Q: What does PBEsol give for cubic perovskite potassium lead tribromide [Pm-3m, No. 221]?
A: The calculated smallest direct gap is 1.363 eV.

Q: What does GW (G0W0@PBE) give for ordered ZnSn0.5Ge0.5O3 [R3, No. 146]?
A: The calculated smallest direct gap is 3.070 eV.

Q: What does PBE give for ScBaPI2 [P-6m2, No. 187] (under 6 GPa)?
A: The calculated smallest direct gap is 0.683 eV.

Q: What does GW (G0W0@PBE) give for 4H-SiC [P63mc] (-2% uniaxial strain along [0001])?
A: The calculated smallest direct gap is 4.377 eV.
In experiments on unstrained SiC (cubic, F-43m), the smallest direct gap is 6.0 eV (300 K).

Q: What does HSE06@PBE give for ordered Mg0.5Zn0.5O [C2/m, No. 12]?
A: The calculated smallest direct gap is 4.339 eV.
Measurements on Mg0.5Zn0.5O (alloy, P63mc) find a band gap of 4.5 eV (film).

Task: estimate the HSE03 result for Pb3S2Se [C2/m, No. 12].
Answer: calculated smallest direct gap 0.795 eV

Task: estimate the PBE0@PBE result for MgAl2HfO6 [R32, No. 155].
Answer: calculated smallest direct gap 6.198 eV

Task: estimate the HSE06 result for ScInAlN3 [Imm2] (-1.5% uniaxial strain along [001]).
Answer: calculated smallest direct gap 3.478 eV

Q: What does r2SCANh give for LuIn2GaO6 [R3, No. 146]?
A: The calculated smallest direct gap is 3.442 eV.

Task: estimate the HSE06@PBE result for HfSnS4 [P-3m1, No. 164] (uniaxial strain ε = +0.8% along [11-20]).
Answer: calculated smallest direct gap 2.607 eV

Task: estimate the GW (G0W0@PBE) result for wurtzite boron monophosphide.
Answer: calculated smallest direct gap 3.616 eV
As measured, BP (F-43m) has a smallest direct gap of 4.25 eV (film, photo- and electroreflectance).

Task: estimate the GLLB-SC result for ZrSn3S8 [R-3m, No. 166] ((0001) in-plane biaxial strain of +1.5%).
Answer: calculated smallest direct gap 1.756 eV

Q: What does GW (G0W0@PBE) give for ordered PbS0.5Se0.5 [R-3m, No. 166]?
A: The calculated smallest direct gap is 0.823 eV.
Experimentally, PbS0.5Se0.5 (alloy, Fm-3m) has a band gap of 0.33 eV (300 K).

Task: estimate the PBE result for Ta3NbO10 [Pm].
Answer: calculated smallest direct gap 2.694 eV

Q: What does HSE06 give for RbMnSb [P4/nmm] (on the lattice of CsMnSb)?
A: The calculated smallest direct gap is 1.462 eV and the largest spin moment on one atom is 4.305 μB.
Experimentally, unstrained RbMnSb (P4/nmm) has an ordered moment of 4.22 μB (powder, for Mn, 9.9 K, neutron diffraction).

Q: What does r2SCAN+rVV10 give for Pb3SnO4 [Pm, No. 6] ((001) in-plane biaxial strain of +2%)?
A: The calculated smallest direct gap is 1.900 eV.

Task: estimate the HSE06 result for Ca2Sc2CAs2 [P-6m2, No. 187].
Answer: calculated smallest direct gap 0.178 eV

Task: estimate the PBE result for ZrTiN2O [Cm, No. 8].
Answer: calculated smallest direct gap 1.520 eV

Q: What does HSE06@PBE give for SnGe3SSe3 [Pm]?
A: The calculated smallest direct gap is 1.331 eV.

Task: estimate the GW (G0W0@PBEsol) result for HfZrGe2O8 [I-4].
Answer: calculated smallest direct gap 6.176 eV

Task: estimate the RPBE result for BaPb2As2O8 [P1, No. 1] ((010) in-plane biaxial strain of +2%, no out-of-plane cell relaxation).
Answer: calculated smallest direct gap 3.676 eV

Q: What does SCAN give for a 2D sheet of ordered Sn0.75Ge0.25S0.25Se1.75?
A: The calculated smallest direct gap is 0.784 eV.

Q: What does HSE06 give for luzonite Ga0.75Al0.25As [P-43m, No. 215]?
A: The calculated smallest direct gap is 1.690 eV.
In experiments on Ga0.75Al0.25As (alloy, F-43m), the band gap is 1.81 eV (film, 300 K, direct, reflectivity).

Task: estimate the BLYP result for cristobalite-type BAsO4 [I-4].
Answer: calculated smallest direct gap 5.030 eV

Task: estimate the GW (G0W0@PBEsol) result for copper tungsten sulfide (Cu2WS4) [P-42m, No. 111].
Answer: calculated smallest direct gap 2.623 eV

Q: What does HSE06@PBE give for ordered Cd0.5Zn0.5Ga2O4 [F-43m, No. 216] ((110) in-plane biaxial strain of -1.2%)?
A: The calculated smallest direct gap is 3.625 eV.

Task: estimate the rev-vdW-DF2 result for rhenium nitride tetrachloride (ReNCl4) [I4, No. 79].
Answer: calculated smallest direct gap 1.035 eV

Task: estimate the PBE result for ordered CsPbCl1.5I1.5 [P-4m2, No. 115].
Answer: calculated smallest direct gap 1.895 eV

Task: estimate the LDA result for Li6MgCl8 [Fm-3m].
Answer: calculated smallest direct gap 6.086 eV

Q: What does PBE give for ordered Ga0.5Al0.5N [P3m1, No. 156] ((11-20) in-plane biaxial strain of +1%)?
A: The calculated smallest direct gap is 2.418 eV.

Task: estimate the HSE06@PBE result for CdInGaSe4 [I-4, No. 82].
Answer: calculated smallest direct gap 1.942 eV

Task: estimate the PBE result for Pb2TiSnO6 [P4mm].
Answer: calculated smallest direct gap 2.094 eV